First-principles data

F6KP [R-3] / r2SCAN0 / ΔEf: -3.12 eV atom⁻¹ [lab value: F6KP (phase not stated): formation enthalpy = -2350.6 kJ/mol]
Na2PdBr6 [R-3] / r2SCAN+rVV10 / magnetization M: 0.00 Bohr magnetons per atom
Ca3Y2Ni2 [P-6m2] / DFT (r2SCAN) / ΔEf: -0.17 eV atom⁻¹
C2LiMn6Zn [Imm2] / DFT (r2SCAN) / mean atomic volume: 12.8 A^3/atom
N2V [I4/mcm] / DFT (r2SCAN) / largest atomic magnetic moment: 0.52 Bohr magnetons / Js: 0.00 T / absolute spin polarisation at the Fermi level: 0.0 % / FM stabilisation energy against the most favourable competing order: -29 meV per magnetic atom
SrAg2(CN)4 [I4/mmm] / DFT (r2SCAN) / ΔEf: -0.01 eV atom⁻¹
Cu7Al7Cr6Se20 [C2] / HSE06+D3 / magnetization M: 0.60 Bohr magnetons per atom
HNO4Th3 [P3m1] / hybrid DFT (HSE06) / theoretical direct band gap: 4.17 eV
Li2MnS2 [Ibam] / DFT-PBE / mean atomic volume: 16.7 A^3/atom
YbMgPb [Pnma] / DFT (r2SCAN) / mean atomic volume: 27.0 A^3/atom
AuCl6Cs [R-3m] / DD-r2SCANH with spin-orbit coupling / theoretical E_gap: 2.45 eV
Na2PtSe2 [Immm] / r2SCAN+rVV10 / ΔEf: -0.92 eV atom⁻¹
Co3IrMn2Si2 [P-4m2] / DFT (r2SCAN) / ΔEf: -0.52 eV atom⁻¹
CrLiPb6S2 [P3m1] / DFT-PBEsol / magnetization M: 0.00 Bohr magnetons per atom
Li2Mn3NiO8 [R-3m] / PBEsol+DMFT at 600 K / share of the density of states projected onto magnetic ions at the poorer edge of that gap: 23 %
cubic InN / hybrid DFT (HSE06) / theoretical direct band gap: 0.47 eV [lab value: band gap = 0.61 eV (zincblende, direct)]
ordered BaHf0.5Zr0.5O3 [Fm-3m] / hybrid DFT (HSE06) / mean atomic volume: 14.7 A^3/atom
FH2O2Y [P21/m] / r2SCAN+rVV10 / mean atomic volume: 9.4 A^3/atom
CsFe2P5O16 [Pc] / r2SCAN+U / rigidity modulus: 35 GPa / Young's modulus: 85 GPa
CoLiO2 [P-1] / hybrid DFT (HSE06) / theoretical E_gap: 2.73 eV
Mn2Pt5Zn [P4mm] / DFT (r2SCAN) / theoretical density: 16.26 g/cm3 / E_coh per atom: 5.09 eV atom⁻¹ / density of states at the Fermi level: 0.316 per eV per atom
Fe2LaSi2 [I4/mmm] / DFT (r2SCAN) / mean atomic volume: 17.1 A^3/atom
O3SrZr [Imma] / hybrid DFT (HSE06) / mean atomic volume: 13.8 A^3/atom [lab value: O3SrZr (Pnma): volume = 13.79 Å³/atom (diffraction)]
Ba2Eu(BO3)2 [Cm] / DFT (r2SCAN) / magnetization M: 0.64 Bohr magnetons per atom
BI4Tl [I-4] / hybrid DFT (HSE06) / theoretical direct band gap: 3.53 eV
BaI4Lu2S2 [C2/m] / DFT-PBE / theoretical density: 5.07 g/cm3 / energy relative to competing phases: 130 meV atom⁻¹ / E_coh per atom: 4.05 eV atom⁻¹
BaFFeO2 [P4/mmm], double counting: following, kelvin: 600 / PBEsol+DMFT at 600 K, paramagnetic / band gap of the paramagnetic state from DMFT: 2.4 eV / largest screened local moment along one axis from paramagnetic DMFT: 4.7 Bohr magnetons / largest instantaneous local magnetic moment along one axis from DMFT: 4.71 Bohr magnetons
CdKSSbTe2 [Cmc21] / DFT (r2SCAN) / mean atomic volume: 32.3 A^3/atom
α-BeI2 / r2SCAN+rVV10 / ΔEf: -0.64 eV atom⁻¹ [lab value: BeI2 (phase not stated): formation enthalpy = -192.5 kJ/mol (298.15 K)]
MoSeI [F-43m] / DFT (r2SCAN) / theoretical density: 6.70 g/cm3 / energy relative to competing phases: 19 meV atom⁻¹ / E_coh per atom: 3.73 eV atom⁻¹
CoCl2 [P21/c] / hybrid DFT (HSE06) / theoretical E_gap: 3.72 eV [lab value: CoCl2 (R-3m): optical gap = 3.35 eV (single crystal, charge-transfer absorption edge)]
Ge3O9TiTl2 [P63/m] / r2SCANh / theoretical E_gap: 3.92 eV